Calculations on Mo₂RhCu (Pmmm) with HSE06 hybrid DFT (remark: doubtful: it includes the strain energy of another functional's geometry) yield a formation enthalpy of 0.1 eV atom⁻¹.

With r2SCAN meta-GGA, we obtain for Na2CuGaF6 (C2/m) a formation enthalpy of -2.6 eV atom⁻¹.

With HSE06 hybrid DFT, we obtain for AgLaY (Cmcm) (remark: doubtful: it includes the strain energy of another functional's geometry) a formation enthalpy of -0.2 eV atom⁻¹.

Calculations on cuprostibite (Cu₂Sb) with r2SCAN meta-GGA yield a formation enthalpy of 0.0 eV atom⁻¹. In the lab, it shows a formation enthalpy of -12.6 kJ/mol, or -0.0435 eV/atom (298 K).

With HSE06 hybrid DFT, we obtain for Mg₂Pt (I4/mcm) (remark: doubtful: it includes the strain energy of another functional's geometry) a formation enthalpy of -0.8 eV atom⁻¹. When Mg2Pt (I4/mcm) is measured, the formation enthalpy is -195.6 kJ/mol, or -0.6758 eV/atom (powder, 298 K, solution calorimetry in tin).

Calculations on Nb5VCN5 (P3m1) with rev-vdW-DF2 (remark: doubtful: it includes the strain energy of another functional's geometry) yield a formation enthalpy of -1.2 eV atom⁻¹.

With HSE06 hybrid DFT, we obtain for Al₂B₂PAs₃ (Cm) a formation enthalpy of -0.2 eV atom⁻¹.

Calculations on LaRh₂Ge₂ (I4/mmm) with MACE-MPA-0 (machine-learned potential) yield a formation enthalpy of -0.9 eV atom⁻¹.

With r2SCAN+D3(BJ), we obtain for IrPtAl₂ (Cmme) a formation enthalpy of -0.9 eV atom⁻¹.

Calculations on Pt₃Cu₂ (P-3m1) with MS0 yield a formation enthalpy of -0.1 eV atom⁻¹.

Calculations on HfVN₂ (P-6) with PET-MAD-S 1.6 (machine-learned potential) yield a formation enthalpy of -1.4 eV atom⁻¹.

With r2SCAN meta-GGA, we obtain for NbWSe₂Te₂ (P3m1) (remark: doubtful: it includes the strain energy of another functional's geometry) a formation enthalpy of -0.5 eV atom⁻¹.